{"compound": "MnFeTe₂", "space_group": "P3̄m1", "system": "-0.5% uniaxial strain parallel to [0001]", "method": "GGA-PBE", "Fermi-surface average of vF [10⁵ m/s]": 3.658, "largest on-site spin moment [μB]": 3.513}
{"compound": "cubic titania", "space_group": "Fm3̄m", "method": "GGA-PBE", "atomic volume [Å³ per atom]": 9.4, "experimental value": "TiO2 (P42/mnm): volume = 10.39 Å³/atom (300 K, diffraction)"}
{"compound": "Sc₃MoN", "space_group": "Pm3̄m", "method": "PET-OMat-S (machine-learned potential)", "remark": "without LO-TO splitting", "maximum zone-center phonon frequency (no LO-TO splitting) [cm^-1]": 435}
{"compound": "AlCu", "space_group": "P4/mmm", "system": "+2.25% equibiaxial strain in (001)", "method": "GGA-PBEsol", "lattice parameter a [Å]": 2.881, "lattice parameter c [Å]": 3.183, "mass density [g/cm3]": 5.688, "mean nearest-neighbour distance [Å]": 2.586, "shortest bond length from Cu to its first coordination sphere [Å]": 2.586, "longest Cu bond length in the first coordination shell [Å]": 2.881, "experimental value": "unstrained AlCu (η, C2/m): density = 5.31 g/cm³"}
{"compound": "Sc7AlN8", "space_group": "C2/m", "method": "r²SCAN0", "calculated band gap Eg [eV]": 2.05}
{"compound": "TaNb₃N₄", "space_group": "Pmm2", "system": "-2% equibiaxial strain in (001)", "method": "GGA-PBE", "longest Nb bond length in the first coordination shell [Å]": 2.214, "perpendicular strain ε⊥ along the (001) normal [%]": 1.328}
{"compound": "CdZnSe₂", "space_group": "P4̄m2", "method": "r2SCAN meta-GGA", "remark": "without LO-TO splitting", "maximum zone-center phonon frequency (no LO-TO splitting) [cm^-1]": 196}
{"compound": "α-alane (aluminium hydride)", "system": "-1.5% equibiaxial strain in (101̄0)", "method": "revPBE", "strain-induced change in total energy [meV per atom]": 2.358, "average in-plane normal stress (+ tensile, − compressive) [GPa]": -1.554}
{"compound": "L12 trinickel silicide", "system": "under 2.5 GPa", "method": "revPBE", "atomic volume [Å³ per atom]": 10.8}
{"compound": "cuprous chloride", "space_group": "Pm3̄m", "method": "PBE+D3(BJ)", "total energy with respect to the I41/amd structure [meV per atom]": 348.8}
{"compound": "TiMoN₂", "space_group": "P3̄m1", "method": "LAK", "atomic volume [Å³ per atom]": 10.1}
{"compound": "Hf₂ZrNbN₄", "space_group": "P2/m", "system": "-2.4% equibiaxial strain in (001)", "method": "GGA-PBE", "longest Hf bond length in the first coordination shell [Å]": 2.213, "perpendicular strain ε⊥ along the (001) normal [%]": 2.132}